DFT results

HSE06 run on GaInB2As2P2 (P1, No. 1) finished: calculated E_gap = 0.78 eV
HSE12s+SOC run on ScTe4, (100) surface slab, ≈13 Å thick, Te → S substitution at the outermost Te sites finished: calculated E_gap = 0.00 eV
HSE06 run on Co6BSn2 (Fm-3m) finished: calculated E_gap = 0.00 eV
GW (G0W0 from HSE06) run on LaS2 (lanthanum disulphide) (Immm, No. 71) finished: calculated E_gap = 2.88 eV
PBEsol+DMFT run on ScTi2PtN (I4/mcm) finished: calculated E_gap = 0.00 eV
PBEsol+DMFT run on 2H-NbLiS2 (P6_3/mmc, No. 194) finished: calculated E_gap = 0.89 eV
r2SCAN+D3(BJ) run on ZnCN2 (I-42d) finished: calculated E_gap = 3.89 eV; vs expt.: band gap = 4.32 eV (indirect gap)
LDA run on Ga4RhSc5 (P4/mmm, No. 123) finished: calculated E_gap = 0.00 eV
HSE06 run on Sc3Cu (Immm), (010) surface, 9.5 Å film finished: calculated E_gap = 0.00 eV
HSE06 run on YGeS (100) surface (I4/mmm, No. 139), 3.7-Å-thick slab finished: calculated E_gap = 0.00 eV
HSE06 run on Sn3PbCd4S8 (Pmm2, No. 25) finished: calculated E_gap = 0.69 eV
PBE0@PBE run on K2RbCl3 (010) surface (Immm, No. 71), 12.7-Å-thick slab finished: calculated E_gap = 6.87 eV
r2SCAN50 run on CaZn3Ta4N4O8 (P-42m) finished: calculated E_gap = 4.26 eV
HSE06 run on RhHfAs, (10-10) surface slab, with a thickness of about 11 Å, orientation given in the ordered crystal's own axes finished: calculated E_gap = 0.00 eV
r2SCAN run on Zn2NiRh (110) surface (Fm-3m, No. 225), 8.2-Å-thick slab finished: calculated E_gap = 0.00 eV
PBEsol0 run on GaAl2Tl3Se4Te2 (Cm, No. 8) finished: calculated E_gap = 0.98 eV